PBE0@PBE gives corundum-type diindium trioxide(0001) (slab thickness = 9.8 Å) a calculated band-gap energy of 3.4 eV. When bulk In2O3 (corundum (α), R-3c) is measured, the optical gap is 3.7 eV.

HSE06@PBE predicts that the (001) surface of ZrS2 (P21/c) (9.3 Å film) has a calculated band-gap energy of 2.1 eV. Experimentally, bulk ZrS2 (1T octahedral layered, P-3m1) has a band gap of 1.68 eV.

HSE06@PBE predicts that trigonal YGaIn$_4$N$_6$ (P$\bar{3}$m1) has a calculated band-gap energy of 1.5 eV.

PBEsol gives trigonal Al$_3$As$_2$Sb (P3m1) a calculated band-gap energy of 0.6 eV.